First-principles data

Within r2SCAN+rVV10, Mg5Hg4Sb (space group P4/mmm) is found to have a magnetic moment of 0.00 μB per atom. nickel(II) tungstate (space group P2/c, no. 13) was studied in harmonic phonons (r2SCAN+U, with PBEsol+U's Born charges), where its minimum Γ-point optical phonon frequency using r2SCAN with a Hubbard U correction (imaginary modes negative) equals 99 cm^-1, its r2SCAN+U maximum zone-center phonon frequency without the nonanalytic correction equals 893 cm^-1, its lowest phonon frequency at cell-doubling wave vectors (r2SCAN+U, negative if imaginary) equals 46 cm^-1, its imaginary soft-mode frequency from r2SCAN with a Hubbard U correction (most negative value, 0 if none) equals 0 cm^-1, its upper limit of the r²SCAN+U phonon spectrum equals 904 cm^-1 and its centroid of the r2SCAN+U phonon DOS equals 394 cm^-1. Measurements on NiWO4 (P2/c) find a highest zone-centre phonon of 887 cm⁻¹ (powder, Raman scattering). Li2NiAl (space group F-43m) was studied in GGA-PBEsol, where its density ρ equals 3.29 g/cm^3 and its density of states at the Fermi level equals 0.45 per eV per atom. the Th-Sn compound ThSn2 (space group Cmcm, no. 63) was studied in r2SCAN+rVV10, where its solar absorptance αs (flat surface) equals 41 %, its localized surface plasmon resonance quality factor −ε1/ε2 at 633 nm equals 0.03, its R at 633 nm equals 56 %, its daylight transmittance at a film thickness of 10 nm equals 23 % and its reflectance difference between polarizations at 633 nm equals 2 points. Within r2SCAN+rVV10, Li3TiS3Br (space group Amm2, no. 38) is found to have a calculated smallest direct gap of 1.32 eV. pyrite-type platinum diantimonide was studied in r²SCAN, where its enthalpy of formation equals -0.53 eV atom⁻¹. Measurements on PtSb2 (Pa-3) find a formation enthalpy of -159.6 kJ/mol, or -0.5514 eV/atom (powder, high-temperature direct synthesis calorimetry). Within r²SCAN, MnSb2O4 (space group P42/mbc, no. 135) is found to have an electron density-of-states effective mass of 2.19 mₑ, an electron effective mass in the lightest direction of 1.21 mₑ, a maximum directional electron effective mass of 2.17 mₑ, a CB to CB+1 separation ΔE at the CBM k-point of 0.05 eV, a valence-band DOS effective mass of 12.60 mₑ and a minimum eigenvalue of the hole effective-mass tensor of 1.72 mₑ. Within r2SCAN+rVV10, Rb6OTe2 (space group P-31m, no. 162) is found to have a density ρ of 3.39 g/cm^3, an energy relative to competing phases of 208 meV atom⁻¹ and an energy of cohesion of 2.43 eV atom⁻¹. Within r²SCAN, ZnAl (space group P4/mmm) is found to have an enthalpy of formation of 0.04 eV atom⁻¹. Within TASK, CdVO2(PO4) (space group P1) is found to have a calculated bandgap of 3.04 eV. the lead zirconium titanium oxide Pb3Zr2TiO9 (space group P3m1, no. 156) was studied in r2SCAN's bands fitted to HSE06's (with spin-orbit coupling), where its bandgap of the input band structure (HSE06 with SOC) equals 3.76 eV. Within the Bethe-Salpeter equation (on r2SCAN's bands), Cs3RhCl2F4 (space group I4/m) is found to have a lowest singlet exciton binding energy from the Bethe–Salpeter equation of 3.265 eV, an energy of the first non-dark singlet exciton relative to the lowest singlet of 2890 meV and a singlet–triplet exchange splitting of the lowest exciton of 577.7 meV. the barium palladium arsenide BaPd2As2 (space group P4/mmm, no. 123) (element: Pd) was studied in a learned potential, harmonic, on a structure that the potential relaxed and DFT didn't, where its lowest Γ-point optical phonon frequency from a machine-learned potential (negative if imaginary) equals 85 cm^-1, its highest Γ-point phonon frequency without LO-TO splitting (machine-learning potential) equals 227 cm^-1, its minimum phonon frequency over cell-doubling q-points with a machine-learned interatomic potential (negative values denote imaginary frequencies) equals 38 cm^-1, its MLIP minimum phonon frequency ω_min (negative if imaginary, otherwise 0) equals 0 cm^-1, its phonon ω_max (MLIP) equals 237 cm^-1 and its average phonon frequency from a machine-learning interatomic potential equals 123 cm^-1. the potassium copper zirconium telluride KCuZrTe3 (space group Cmcm, no. 63) was studied in HSE06+D3, where its V/N equals 26.9 Å^3/atom. Within r2SCAN+rVV10, H2O (space group I41md) is found to have an E_nonpolar − E_polar of 105.9 meV atom⁻¹ and a polarisation reversal barrier of 105.9 meV atom⁻¹. CaBiO2Cl (space group Cmcm, no. 63) was studied in r²SCAN, where its density ρ equals 5.63 g/cm^3, its energy relative to competing phases equals 26 meV atom⁻¹ and its energy of cohesion equals 4.48 eV atom⁻¹. chalcopyrite-type NaPN2 was studied in r²SCAN, where its static dielectric constant equals 9.3. the lead magnesium fluoride PbMg2F6 (space group P-31m, no. 162) was studied in r2SCAN+rVV10, where its V/N equals 13.7 Å^3/atom. Within r2SCAN+D4, PICl6 (space group P-421m) is found to have a magnetic moment of 0.00 μB per atom. Within HSE, MgAlTe2I (space group P3m1, no. 156) is found to have a calculated smallest direct gap of 2.00 eV. dipotassium tetrabromozincate (space group P21, no. 4) was studied in TASK, where its calculated TASK lowest direct band gap minus fundamental band gap equals 0.00 eV. Within r2SCAN+rVV10, alpha-germanium monoselenide (space group Pnma, no. 62) is found to have a max(me*, mh*) over all directions of 1.58 mₑ. Pb2SeBr2 (space group Pnma, no. 62) was studied in r2SCAN+rVV10 (remark: without LO-TO splitting), where its ω_max(Γ) equals 162 cm^-1. Within r2SCAN+rVV10, Ca2AsI (space group R-3m) is found to have an electron band mass of 0.45 mₑ. Rb2U3O8(IO3)4 (space group P-1, no. 2) was studied in r²SCAN, where its magnetic moment equals 0.00 μB per atom. Na2ScIO6 (space group R-3, no. 148) was studied in a symmetry test for piezoelectricity, where its abs(d33) equals 0.0 pC/N, its max. k_t² equals 0.0 %, its largest d33 over all crystal orientations equals 0.0 pC/N, its piezoelectric coefficient e33 along the direction of its maximum equals 0.00 C/m2, its maximum effective transverse piezoelectric coefficient e31,f equals 0.00 C/m2 and its g33,max equals 0 mV m/N. LuRuH (space group P4/mmm) was studied in isotropic Eliashberg theory in PBEsol, where its superconducting critical temperature Tc from the isotropic Eliashberg equations equals 0.0 K. Within r²SCAN, Pd3Ag5Cd8 (space group Pm-3m) is found to have a V/N of 18.0 Å^3/atom. Within r2SCAN+rVV10, cuprous telluride (space group Fm-3m, no. 225) is found to have a calculated smallest direct gap of 0.28 eV. Within a constant relaxation time in r2SCAN with spin-orbit coupling, zinc-blende mercuric selenide (space group F-43m, no. 216) (temperature: 300) is found to have a thermopower of the undoped material at 300 K of -51 μV/K. Within r2SCAN, of the electrons alone, at long wavelengths, K4P3H7 (space group R3, no. 146) is found to have a refractive index (RI) of 1.677 and a birefringence Δn of 0.100. the La-Al compound LaAl (space group Pm-3m, no. 221) was studied in r²SCAN, where its enthalpy of formation equals -0.38 eV atom⁻¹.